DFT results

1. rock-salt CaO [Fm-3m], +1.6% biaxial strain in the (111) plane, other dimensions held: PBEsol static ε_r 17.5 [measured: unstrained CaO (Fm-3m): static permittivity 11.1 (infrared dielectric response)]
2. Sc2FePd [P4/mmm]: rMS-RPBEl volume 16.6 Å³ per atom
3. zincblende ZnS, uniaxial strain ε = -2% along [001]: r2SCAN calculated energy gap 2.68 eV [measured: unstrained ZnS (zincblende, F-43m): band gap 3.8 eV (direct)]
4. HgBe3STe3 [Amm2]: HSE06 volume 23.1 Å³ per atom
5. NaO3 [P2_1], +1% [001] uniaxial strain, lateral dimensions fixed: PET-OMat-S (machine-learned potential) min. optical phonon freq. at Γ (imag. as negative) 87.80 cm^-1
6. SrZn2AlGe [Fmm2]: HSE06 volume 20.7 Å³ per atom
7. Cs2SICl3Br2 [Fmm2]: PET-MAD-S 1.6 (machine-learned potential) bulk elastic modulus 10 GPa
8. MgIr2Ga [P4/mmm], +1.5% (100) biaxial strain, out-of-plane dimension fixed: PBEsol (remark: without LO-TO splitting) highest optical phonon frequency at Γ 347 cm^-1